Simulation summary

At the rSCAN level, a film, in (10-10) orientation, of Al5GaN6 (~9 Å thick ({11-20} of the parent hexagonal lattice), outermost Al replaced by In) shows a conduction band minimum below the vacuum level of 3.8 eV.
At the DFT-PBE level, a neutral vacant Y site (site 2 of 2) in Y3LaP4 (I4/mmm, tetragonal) (32-atom supercell, elemental reference states) shows a formation enthalpy of 7.1 eV.
According to DFT-PBEsol, the (110) face of InScN2 (P4/mmm, tetragonal) (film thickness 9.1 Å) has a surface formation energy of 1.0 J/m².
According to PET-OMat-S+D3(BJ) (machine-learned potential), a substitutional Al impurity at the Ge site in GeSi3O8 (Cmmm, orthorhombic) (site fraction 1/4) has a ΔE_sub of -2.5 eV.
According to DFT-PBE, the (100) face of PdSe2 (palladium diselenide) (Pa-3, cubic) (film thickness 12.4 Å) has a work function Φ of 4.9 eV. Experimentally, PdSe2 (puckered pentagonal layered, Pbca) has a work function of 4.88 eV (film, 20 layers, Kelvin probe force microscopy).
According to PBE+D3(BJ), P substituting for Se (site 1 of 4) in In3GaSe4 (P3m1) (1 in 16) has a lattice parameter along the a axis of 3.988 Å, a cell length c of 16.13 Å, a doped-site bond distance d_avg, averaged over the 3 nearest neighbours of 2.505 Å and a ΔV/V (per-atom volumes) of -1.087 %.
According to MACE-MPA-0 (machine-learned potential), TaSi3C4 (P-43m, cubic) has a B_0 of 152 GPa.
According to PBE+D3, PbSnI6 (R3) has an average electron effective mass of 1.09 mₑ.